- ZrRh8 [I4/mmm]: PET-OMat-S (machine-learned potential) volume per atom 14.8 A^3/atom
- LaTaO<sub>4</sub> [I4<sub>1</sub>/a], pressure: 20 GPa: r2SCAN meta-GGA volume per atom 12.3 A^3/atom [experimental value: LaTaO4 (Cmc21) at ambient pressure: volume 13.72 Å³/atom (diffraction)]
- Pd<sub>3</sub>In [Pm-3m], +2.4% (110) biaxial strain: DFT-LDA volume per atom 15.6 A^3/atom
- La<sub>3</sub>YLu<sub>2</sub>O<sub>9</sub> [P3m1], -1% (10-10) biaxial strain: SevenNet-0 (machine-learned potential) volume per atom 14.8 A^3/atom
- NiGe<sub>2</sub> [Fm-3m]: DFT (PBEsol) volume per atom 15.2 A^3/atom
- ordered In<sub>0.5</sub>Al<sub>0.5</sub>P<sub>0.5</sub>Sb<sub>0.5</sub> [P-4m2]: DFT (PBEsol) volume per atom 27.0 A^3/atom
- As<sub>4</sub>GeS<sub>8</sub> [F-43m]: HSE06 hybrid DFT volume per atom 22.6 A^3/atom
- Ti<sub>8</sub>C<sub>2</sub>N<sub>3</sub> [C2/m]: GFN1-xTB (tight binding) volume per atom 11.5 A^3/atom